First-principles data

Mg3NiO4 (space group No. 65) was studied in DFT (r2SCAN) (remark: doubtful), where its mean electron effective mass equals 1.85 m_e.

Na2MnTeO6 (space group No. 146) (ferromagnetic) was studied in DFT-PBEsol (remark: doubtful), where its mean electron effective mass equals 1.04 m_e.

C5FeO5 (space group No. 15) (pressure: 0.5 GPa) was studied in HSE06+D3, where its mean electron effective mass equals 3.68 m_e.

triclinic magnesium pyrovanadate was studied in r²SCAN+D3(BJ) (remark: doubtful), where its mean electron effective mass equals 4.34 m_e.

XeC2O4F2 (space group No. 12) was studied in rVV10, where its mean electron effective mass equals 2.28 m_e.

Within DFT-PBEsol, KRhSe2 (space group R-3m) (-2% uniaxial strain along [0001]) is found to have a mean electron effective mass of 0.28 m_e.

Ag2HgSiSeTe3 (space group No. 8) was studied in DFT (r2SCAN), where its mean electron effective mass equals 0.11 m_e.

Within DFT-PBEsol, Sr2CaBi2 (space group No. 36) (remark: doubtful: the gap is so narrow that the bands may be inverted) is found to have a mean electron effective mass of 0.26 m_e.

molybdenum(IV) selenide (space group No. 187) was studied in revTPSS, where its mean electron effective mass equals 0.66 m_e. In experiments on MoSe2 (1H monolayer, P63/mmc), the electron mass is 0.8 m_e (monolayer, temperature dependence of Shubnikov-de Haas oscillation amplitude).

Within rVV10, C7H9NO2S (space group No. 1) (pressure: 2 GPa) (remark: doubtful: the cell isn't fully relaxed) is found to have a mean electron effective mass of 1.86 m_e.

Sr2AsF (space group No. 166) was studied in DFT (r2SCAN), where its mean electron effective mass equals 0.33 m_e.

Within HSE06+D3, C2H6Hg2O6S2 (space group No. 15) (pressure: 6 GPa) is found to have a mean electron effective mass of 0.77 m_e.

Within DFT (r2SCAN), NaGaW2O8 (space group No. 164) is found to have a mean electron effective mass of 2.29 m_e.

PbZnTe2 (space group No. 160) was studied in rVV10 (remark: doubtful), where its mean electron effective mass equals 0.33 m_e.

InAlWO6 (space group No. 163) (+2.4% biaxial strain parallel to (11-20), zero out-of-plane strain) was studied in DFT (r2SCAN), where its mean electron effective mass equals 0.93 m_e.

Within rVV10, C16H10ZnN4O2 (space group No. 2) (uniaxial strain ε = -2.4% along [100]) (remark: doubtful) is found to have a mean electron effective mass of 5.58 m_e.